DFT (r2SCAN) predicts that KZn2(HPO4)(PO4) [P-1] has a theoretical electronic band gap of 4.7 eV. r2SCAN+U gives a (11-20)-oriented surface of rhombohedral BiFeO3 a surface energy per unit area of 1.1 J/m². hybrid DFT (HSE06) gives PbI2Cl2 [C2/c] a theoretical electronic band gap of 2.0 eV. DFT (r2SCAN) predicts that NiTiTeO6 [P4_2nm] has a ρ_calc of 5.70 g/cm^3, a signed distance to the hull of all other phases (positive above) of -27 meV/atom and a cohesive energy E_c of 5.07 eV/atom. DFT (r2SCAN) gives CuMgInTe3 [Cm] a K_0 of 44 GPa. r2SCAN+rVV10 predicts that a (110)-oriented surface of rock-salt SnTe has a surface energy per unit area of 0.4 J/m². DFT (r2SCAN) predicts that tetragonal scheelite BiVO4 has a shear modulus of 46 GPa and an E-modulus of 125 GPa. DFT (r2SCAN) gives TaWB2 [Amm2] a K_0 of 330 GPa. Measurements on Ta0.5W0.5B (alloy, Cmcm) find a bulk modulus of 337 GPa (radial X-ray diffraction in a diamond-anvil cell). r2SCAN+rVV10 predicts that θ-Al2O3 [C2/m] has a mean atomic volume of 9 A^3/atom. Experiment gives it a volume of 9.37 Å³/atom (diffraction). DFT (PBEsol) gives a (11-20)-oriented surface of LaVGe3 [P6_3/mmc] a surface energy per unit area of 1.3 J/m². DFT (r2SCAN) gives Th2C [R-3m] a formation energy of -0.3 eV/atom. DFT (r2SCAN) predicts that Zr5Al3N [P6_3/mcm] has a formation energy of -0.8 eV/atom. DFT (r2SCAN) gives CdSiAsP [I212121] a ρ_calc of 4.55 g/cm^3, a signed distance to the hull of all other phases (positive above) of 7 meV/atom and a cohesive energy E_c of 3.24 eV/atom. DFT (r2SCAN) predicts that Fe8Co2Cu [C2/m] has a formation energy of 0.0 eV/atom. r2SCAN+rVV10 predicts that Ba2ScSbO6 [Fm-3m] has a magnetic moment of 0.0 μB/atom. DFT (r2SCAN) predicts that ordered Mg0.25Cd0.25Zn0.5Te [I-42m] has a shear modulus of 18 GPa and an E-modulus of 48 GPa. DFT (r2SCAN) gives TiSe [Pnma] a mean atomic volume of 18 A^3/atom. Measurements on it find a volume of 17.56 Å³/atom (diffraction). r2SCAN, Reuss's bound at 300 K gives ilmenite-type CaSnO3 a r2SCAN Reuss-averaged bulk modulus at 300 K of 129.2 GPa. Experiment gives CaSnO3 (Pnma) a bulk modulus of 162.6 GPa (single crystal, single-crystal X-ray diffraction under pressure). r2SCAN+U+rVV10 predicts that alpha-Cu3V2O8 [P-1] has a formation energy of -1.6 eV/atom. the RPA on the bulk modulus (on r2SCAN's orbitals) gives AgGaTeSe [I2_12_12_1] a bulk modulus K calculated within the RPA of 52.9 GPa. DFT (r2SCAN) predicts that a (010)-oriented surface of Nb2B3 [Cmcm] has a workfunction of 4.0 eV. r2SCAN+rVV10 gives Ca4Bi2O [I4/mmm] a ρ_calc of 5.40 g/cm^3 and a cohesive energy E_c of 4.16 eV/atom. DFT (r2SCAN) gives a (010)-oriented surface of Sc2GaAs [Cmcm] a surface energy per unit area of 0.8 J/m². r2SCAN+rVV10 gives Ag2MgSiTe4 [I-4] a magnetic moment of 0.0 μB/atom. DFT (r2SCAN) predicts that Th6Mn23-type Lu6Fe23 [Fm-3m] has a largest atom-resolved magnetic moment of 2.84 μB, a magnetic polarization J of 1.49 T, a magnitude of the spin polarisation P at the Fermi energy of 9 % and an E(lowest non-FM order) − E(FM) of 58 meV per magnetic atom. DFT (r2SCAN) gives Mn2Co4GaGe [R-3m] a mean atomic volume of 11 A^3/atom. r2SCAN+rVV10 gives a (11-1)-oriented surface of Ca(OH)2 [P2_1/c] a surface energy per unit area of 0.6 J/m². In experiments on Ca(OH)2 (P-3m1), the mean surface energy is 1.18 J/m² (296 K, total surface energy (enthalpy), heat of solution). DFT (r2SCAN) predicts that the (10-11) surface of BaZrSi3O9 [P-6c2] has a surface energy per unit area of 1.5 J/m². DFT (r2SCAN) predicts that kappa-Co3AlC has a largest atom-resolved magnetic moment of 0.99 μB, a magnetic polarization J of 0.65 T, a magnitude of the spin polarisation P at the Fermi energy of 5 % and an E(lowest non-FM order) − E(FM) of 19 meV per magnetic atom. DD-RSH-CAM with spin-orbit coupling predicts that LuSnSbO6 [P312] has an offset of the lowest direct gap above the band gap calculated with DD-RSH-CAM of 0.07 eV. DFT (r2SCAN) predicts that Ca5Y3Mn3Ti5O24 [P1] has a ρ_calc of 4.64 g/cm^3 and a signed distance to the hull of all other phases (positive above) of 18 meV/atom. DFT (r2SCAN) gives V2CP MAX phase a K_0 of 238 GPa.